First-principles data

| Compound | Symmetry | System | Functional | Atomic volume [A^3/atom] | measured |
|---|---|---|---|---|---|
| cubic silver selenide Ag₂Se | Pn3̄m | - | LDA | 28 | Ag2Se (P212121): volume = 19.80 Å³/atom (diffraction) |
| Ba2PbZr3O9 | P4/mmm | at 7.5 GPa | PET-MAD-S 1.6 (machine-learned potential) | 14 | - |
| monoclinic hafnium carbide Hf₆C₅ | C2/m | - | PET-OMAD-S (machine-learned potential) | 13 | - |
| orthorhombic ordered Sn₀.₅Ge₀.₅Se | Cmc2₁ | - | vdW-DF-cx | 26 | - |
| InGaAsSb | Pmm2 | -0.75% biaxial strain in the (010) plane | PBEsol+D3(BJ) | 27 | - |
| trigonal SnPb₂Se₂Te | P3m1 | at p = 1.5 GPa | WC | 29 | - |
| orthorhombic intermetallic FeCo₃ | Pmmm | - | EAM (force field) | 11 | - |
| rhombohedral Bi₂Se₃ | - | - | LDA | 27 | volume = 28.38 Å³/atom (diffraction) |
| monoclinic intermetallic Ni₃Al₄ | C2/m | under biaxial strain of -2.4% in the (100) plane | PET-OMAD-S (machine-learned potential) | 14 | - |
| C11b WSi₂ | - | uniaxial strain ε = -2.4% along [110] | PBEsol | 13 | unstrained WSi2 (I4/mmm): volume = 13.48 Å³/atom (diffraction) |
| monoclinic Mo₂W₂GeSi₇ | Pm | - | PBE | 14 | - |
| Ga2AlN3 | R3 | - | PBE | 11 | - |